Simulation summary

| formula | symmetry | functional | formation energy [eV/atom] | experiment |
|---|---|---|---|---|
| Sn2Os | I4/mcm | DFT-r2SCAN | 0.18 | - |
| Ge2Cl3F | Cm | r2SCAN+rVV10 | -1.20 | - |
| Ni3YKAs3O | P4/mmm | DFT-r2SCAN | -1.14 | - |
| ordered Rb0.5Na0.5BCl4 | R-3m | r2SCAN+rVV10 | -1.55 | - |
| Rh2CaB2N | I4/mmm | DFT-r2SCAN | -0.89 | - |
| Li6GeBr8 | Fm-3m | r2SCAN+rVV10 | -1.49 | - |
| Pt2CuGa | I4/mmm | DFT-r2SCAN | -0.52 | - |
| Sn2Cu2ThSr | P-3m1 | DFT-r2SCAN | -0.54 | - |
| KLaGe4 | P-3m1 | DFT-r2SCAN | -0.49 | - |
| VNbO5 | P4 | DFT-r2SCAN | -2.70 | - |
| stannite SnZnAg2S4 | - | r2SCAN+rVV10 | -0.47 | - |
| MnP-type SnPd | - | DFT-r2SCAN | -0.51 | - |
| Au2Ra3 | R-3 | DFT-r2SCAN | -0.59 | - |
| Bi6NiBr | Cm | r2SCAN+rVV10 | -0.10 | - |
| RuNiNa2As2 | Ibam | DFT-r2SCAN | -0.46 | - |
| Ho2SeS2 | Immm | r2SCAN+rVV10 | -2.34 | - |
| NaHfSe2 | R-3m | r2SCAN+rVV10 | -1.45 | - |
| AuAg3Br4 | P-42m | vdW-DF-cx | -0.13 | - |
| Zn2Rb2O3 | Pbam | DFT-r2SCAN | -1.42 | - |
| rock-salt RbBr | Fm-3m | r2SCAN+rVV10 | -1.98 | formation enthalpy = -95.82 kcal/mol (298 K) |
| LaBiOS2 | P4/nmm | r2SCAN+rVV10 | -1.98 | - |
| ZnSrOSe | P6_3mc | DFT-r2SCAN | -2.01 | - |
| AlRbSiS4 | I222 | DFT-PBEsol | -1.09 | - |
| Al3Re2Si | P4mm | DFT-PBEsol | -0.36 | - |
| Ga3Zn2Li2P5 | I-4m2 | r2SCAN+rVV10 | -0.51 | - |
| La2NBr2Cl | Ibam | DFT-r2SCAN | -2.35 | - |
| Al2CaO4 | P2_1 | DFT-r2SCAN | -3.31 | Al2CaO4 (amorphous): formation enthalpy = -550 kcal/mol |
| Bi5HfCa3 | P6_3/mcm | r2SCAN+rVV10 | -0.65 | - |
| Hg2BiF5 | Cm | DFT-r2SCAN | -1.90 | - |
| kesterite SnZnCu2Se4 | - | DFT-r2SCAN | -0.47 | formation enthalpy = -392 kJ/mol (calorimetry of direct synthesis from the elements) |
| GaLi | Pm-3m | DFT-r2SCAN | -0.26 | GaLi (Fd-3m): formation enthalpy = -0.36 eV per atom (by direct reaction calorimetry) |
| IrLaSi2 | Cmcm | r2SCAN+rVV10 | -1.01 | - |